cubic ScGaBr$_{6}$ (space group #225) / TASK / computed minimum direct band gap: 1.409 eV
monoclinic BaCdIn (space group #12) / PET-OMat-S (machine-learned potential) / lowest zone-center optical phonon frequency (negative if imaginary): 45.17 cm^-1
orthorhombic Hg$_{2}$Cd$_{3}$Se$_{4}$Te (space group #44) / HSE06 / computed electronic band gap: 0.57 eV
rhombohedral ScSiSe$_{3}$ (space group #148) / SevenNet-0+D3(BJ) (machine-learned potential) / cell volume per atom: 24.0 Å³/atom
triclinic ZnIn$_{2}$S$_{2}$TeSe (space group #1) / LAK (remark: doubtful: it includes the strain energy of another functional's geometry) / E$_{f}$: -0.79 eV/atom
Gd2Mn4Sn4Y (space group Immm, no. 71) / HSE06 (remark: not the ground state) / density of states within about 0.4 eV of the Fermi energy: 0.423 states/eV per atom / spin polarization ratio near the Fermi energy: -59.32 % / maximum local spin moment: 7.084 μ_B
orthorhombic germanium antimonide (GeSb) (space group #53), lattice fixed to that of SnSb / r2SCAN / avg. NN distance r$_{NN}$: 2.778 angstrom / mean distance d$_{avg}$ of the 6 nearest atoms from the Ge site: 2.897 angstrom
tetragonal BaTi$_{2}$HfO$_{6}$ (space group #123) / r2SCAN / calculated density: 7.113 g cm⁻³ / avg. NN distance r$_{NN}$: 2.073 angstrom / lattice parameter along the a axis: 3.927 angstrom / c lattice constant: 7.684 angstrom / mean distance d$_{avg}$ of the 12 nearest atoms from the Hf site: 2.620 angstrom
Ag2CdGeSe2Te2 (space group P1) / PET-MAD-S 1.6 (machine-learned potential) (remark: without LO-TO splitting) / highest-frequency Γ mode without LO–TO splitting: 244 cm^-1
rhombohedral Hg$_{7}$Se$_{5}$Te$_{2}$ (space group #160), +1.5% biaxial strain in (0001), no Poisson relaxation / PET-OMAD-S+D3(BJ) (machine-learned potential) / E$_{strain}$: 4.515 meV/atom / average in-plane stress (σ$_{xx}$ + σ$_{yy}$)/2 (tensile > 0): 1.590 GPa
tetragonal CaCuTe$_{2}$ (space group #123), lattice fixed to that of CaAgTe$_{2}$ / PBEsol / 589 nm reflectivity: 36.14 % / n at 589 nm: 2.953 / optical constant k at λ = 589 nm: 1.694 / n at 193 nm: 1.465 / optical constant k at λ = 193 nm: 1.828
Cu2SnTe3 (space group Imm2) / HISS / cell volume per atom: 28.7 Å³/atom
tetragonal nickel titanium (TiNi) (space group #129) / r2SCAN / computed electronic band gap: 0.00 eV [lab value: TiNi (austenite, Pm-3m): band gap 0 eV (metallic, no gap)]
monoclinic Ca$_{2}$NiN$_{2}$ (space group #12), uniaxially strained by +1% along [010], zero transverse strain / vdW-DF3-opt1 / density of states within about 0.2 eV of the Fermi energy: 0.363 states/eV per atom
tetragonal Na$_{2}$CAs$_{2}$ (space group #139) / PBEsol (remark: doubtful: the cell is unstable against strain in DFT) / C$_{11}$: 39.49 GPa / C$_{12}$: 8.04 GPa / C$_{13}$: 5.42 GPa / C$_{33}$: 2.44 GPa / C$_{44}$: -10.34 GPa
rhombohedral Cd$_{2}$Hg$_{2}$SSe$_{3}$ (space group #160) / HSE06 / computed electronic band gap: 0.49 eV
Ba2ZrO2Se2 (space group I4/mmm) / mBJ (remark: doubtful) / electron effective mass: 0.83 m_0
Ca4ZnTe4S (space group Immm) / HSE06 / computed electronic band gap: 1.59 eV
orthorhombic MnMo$_{5}$ (space group #65) / WC (remark: not the ground state) / magnetic moment per atom: 0.28 Bohr magnetons per atom
monoclinic magnesium metagermanate (MgGeO$_{3}$) (space group #11), ε_[010] = +1.5%, uniaxial / HSE06+D3 / computed minimum direct band gap: 5.242 eV / m$_{h}$* (harmonic average over directions): 2.821 m_0 / E$_{strain}$: 2.440 meV/atom / uniaxial stress (tension positive): 4.372 GPa [lab value: unstrained MgGeO3 (Pbca): optical gap 5.68 eV (polycrystal, 295 K, diffuse reflectance)]
monoclinic C$_{2}$H$_{6}$Zn (space group #14), external pressure of 2 GPa / r2SCAN+rVV10 / electron effective mass: 1.39 m_0
Rh2AuGe (space group Fm-3m) / SevenNet-0 (machine-learned potential) (remark: doubtful: the cell is unstable against strain in DFT) / C$_{11}$: 201.2 GPa / C$_{12}$: 191.8 GPa / C$_{44}$: -111.9 GPa
orthorhombic Ni$_{5}$In$_{2}$ (space group #66), (001)-plane biaxial strain: -1.5% / r2SCAN+rVV10 / density of states within about 0.4 eV of the Fermi energy: 0.881 states/eV per atom / E$_{strain}$: 4.961 meV/atom / average in-plane stress (σ$_{xx}$ + σ$_{yy}$)/2 (tensile > 0): -4.055 GPa
Mn3CdO4 (space group R-3m) / r2SCAN / m$_{h}$* (harmonic average over directions): 1.018 m_0 / G$_{H}$: 57.78 GPa / E$_{VRH}$: 154.8 GPa / C$_{11}$: 249.1 GPa / C$_{12}$: 125.5 GPa / C$_{13}$: 115.7 GPa